First-principles data

According to PET-OMAD-S (machine-learned potential), SnGa5 (Cmmm) has an average volume per atom of 19.3 Å³/atom.
According to r2SCAN, CsCl-type LiPd (Pm-3m) (+3% biaxial strain in the (111) plane, other dimensions held) has a nearest-neighbor distance averaged over all atoms of 2.563 angstrom, a shortest Pd–X distance (X in the first shell) of 2.563 angstrom and a longest Pd bond length in the first coordination shell of 2.632 angstrom.
According to LC-ωPBE+SOC, Mg2Pb5S5Se2 (R3m) has a calculated Eg of 4.00 eV.
According to RS-DDH, LuSbI6 (C2) (+2% biaxial strain in the (001) plane) has a calculated Eg of 3.51 eV.
Experimentally, YVO4 (I41/amd) has a thermal conductivity of 9.5 W/(m K) (single crystal, along c, undoped, approximate literature average) and a thermal conductivity of 8.9 W/(m K) (in the basal plane, 295 K, quasi-one-dimensional flash method). According to PET-OMat-S (machine-learned potential), wakefieldite (yttrium orthovanadate) has an average κL at room temperature of 7.012 W m⁻¹ K⁻¹, a basal-plane (⊥ c) lattice thermal conductivity at room temperature of 5.859 W m⁻¹ K⁻¹, a phonon thermal conductivity along the c-axis at room temperature of 9.316 W m⁻¹ K⁻¹ and a directionally averaged lattice thermal conductivity at room temperature without isotope scattering of 7.023 W m⁻¹ K⁻¹.
According to r2SCAN, GaTaSeCl4 (C2) has a cell length a of 11.25 angstrom, a b of 5.839 angstrom, a unit-cell edge length c of 6.665 angstrom, a D_calc of 3.946 g/cm^3, a nearest-neighbor distance averaged over all atoms of 2.403 angstrom and a β (conventional cell) of 115.0 deg.
According to PBEsol, AlInTe2 (Pnma) has a D_calc of 5.433 g/cm^3, a nearest-neighbor distance averaged over all atoms of 2.751 angstrom, a cell length a of 8.221 angstrom, a b of 4.369 angstrom, a unit-cell edge length c of 13.51 angstrom and a mean first-shell distance at the Te site of 2.676 angstrom.
At the rSCAN level, Ga2Ag2STe3 (C2) (pressurized to 1.5 GPa) shows a calculated Eg of 0.94 eV.